compound & symmetry & theory & volume per atom [Å³ per atom] & measured \\
\hline
TiAl3-type HfGa$_{3}$ & - & DFT-r2SCAN & 16.8 & volume = 17.01 Å³/atom (diffraction) \\
LiTaTeO$_{6}$ & R3 & DFT-r2SCAN & 11.3 & - \\
Nb2ReB2 & P4/mbm & DFT-r2SCAN & 12.0 & - \\
K$_{2}$LiAlAs$_{2}$ & Ibam & r2SCAN+rVV10 & 24.4 & - \\
YBiTe$_{3}$ & R3m & r2SCAN+rVV10 & 34.5 & - \\
Rh$_{6}$Zn$_{5}$Ga & Cmmm & DFT-r2SCAN & 13.3 & - \\
CaSb & Fm$\bar{3}$m & DFT-r2SCAN & 32.7 & - \\
potassium hexachlorotantalate(V) & C2/c & r2SCAN+rVV10 & 25.9 & - \\
Ca$_{5}$Ge$_{2}$Sb & I4/mcm & DFT-r2SCAN & 28.1 & - \\
stannite-type copper manganese tin sulfide & - & DFT-r2SCAN & 20.3 & - \\
Cu2MgSiTe4 & I-42m & DFT-r2SCAN & 27.7 & - \\
Fe$_{6}$AlB$_{2}$ & Immm & DFT-r2SCAN & 10.3 & - \\